Simulation summary

At the mBEEF level, LiCd2GaS4 (I-4) (+1.5% biaxial strain in the (001) plane) shows a theoretical energy band gap of 2.6 eV. At the PBEsol+DMFT level, PdInF6 (P-1) (+2.4% uniaxial strain along [100], other dimensions held) shows a theoretical energy band gap of 1.3 eV. According to DFT-LDA, MgZn2SSe2 (Imm2) has a theoretical energy band gap of 1.5 eV. At the HSEsol level, Sr3PbSn2O9 (P-3m1) shows a theoretical energy band gap of 1.7 eV. At the HSE12s level, Hf2ZrSiSe8 (P-42m) shows a theoretical energy band gap of 1.0 eV. According to hybrid DFT (HSE06), FeSeO (P21/c) (at 20 GPa) has a theoretical energy band gap of 2.9 eV. According to PBEsol+DMFT, tetragonal palladium(II) fluoride (started as rutile) has a theoretical energy band gap of 3.5 eV. According to HISS, TiPt2Al (P4/mmm) has a theoretical energy band gap of 0.0 eV. At the DFT-LDA level, SnHg4Se2Te3 (R3m) shows a theoretical energy band gap of 0.0 eV. At the hybrid DFT (HSE06) level, AgTiTe2 (Cm) shows a theoretical energy band gap of 0.0 eV. At the M05-2X level, beta-gallium(III) selenide (Cc) (-0.5% uniaxial strain along [010]) shows a theoretical energy band gap of 4.7 eV. In experiments on unstrained Ga2Se3 (β, Cc), the band gap is 1.98 eV (300 K, electrical). At the M11 level, KAlSTe (I212121) shows a theoretical energy band gap of 8.2 eV. At the HSE06+D3 level, β-O (R-3m) (at 1 GPa) (remark: doubtful: the pseudopotential, basis or grid may have caused an error) shows a theoretical energy band gap of 4.0 eV. According to HSE06+D3, SiH8 (I-4m2) (at 2 GPa) has a theoretical energy band gap of 8.1 eV. According to hybrid DFT (HSE06), a sheet of CdBr2 has a theoretical energy band gap of 4.3 eV. According to hybrid DFT (HSE06), Pd3CoPtNi7 (Pmm2) has a theoretical energy band gap of 0.0 eV. According to SCAN, Pd2Si5GeP4 (P1) (-4.5% uniaxial strain along [010], other dimensions held) has a theoretical energy band gap of 0.3 eV. According to B3LYP, cubic barium zirconate (started as Pm-3m) has a theoretical energy band gap of 5.1 eV. When it is measured, the band gap is 4.74 eV (cubic perovskite, UV-visible transmittance). At the hybrid DFT (HSE06) level, SrAu4In2 (I4/mmm) shows a theoretical energy band gap of 0.0 eV. According to HSE06+D3, InGa7Te2Se6 (P3m1) (+2.4% biaxial strain in the (0001) plane, other dimensions held) has a theoretical energy band gap of 0.8 eV. According to hybrid DFT (HSE06), Hf3NiP (Cmcm) has a theoretical energy band gap of 0.0 eV. According to WC, Ti2Nb2AgCu5 (P4mm) has a theoretical energy band gap of 0.0 eV. According to DFT (PBEsol), NaLiB2C2 (P-6m2) (+1% uniaxial strain along [0001]) has a theoretical energy band gap of 0.8 eV. According to hybrid DFT (HSE06), ZrSnSi2O8 (I-4) has a theoretical energy band gap of 4.8 eV. At the HSE06+D3 level, bromoform (CHBr3) (P63) (at 2 GPa) shows a theoretical energy band gap of 5.0 eV. At the evGW@r2SCAN level, Ba2AgLiTe2F2 (P-4m2) (+4.5% shear strain between [001] and [100]) shows a theoretical energy band gap of 3.7 eV. According to r2SCAN-L, LiNbO3-type ZnSnO3 (R3c) has a theoretical energy band gap of 1.6 eV. Measurements on it find a band gap of 3.4 eV. According to rev-vdW-DF2+SOC, Pt2Ni3 (I4/mmm) (on the lattice of Pt2Ag3) has a theoretical energy band gap of 0.0 eV. At the hybrid DFT (HSE06) level, VScO3 (P63/mmc) shows a theoretical energy band gap of 2.9 eV. At the hybrid DFT (HSE06) level, CsKI2O6 (Pm) (+0.75% biaxial strain in the (001) plane) shows a theoretical energy band gap of 4.3 eV. At the DFT-LDA level, Zr2FeSi2 (C2/m) (-1.5% uniaxial strain along [001], other dimensions held) shows a theoretical energy band gap of 0.0 eV. At the hybrid DFT (HSE06) level, Ga4AlBAs6 (P3m1) (on the lattice of Ga4AlBP6) shows a theoretical energy band gap of 1.0 eV.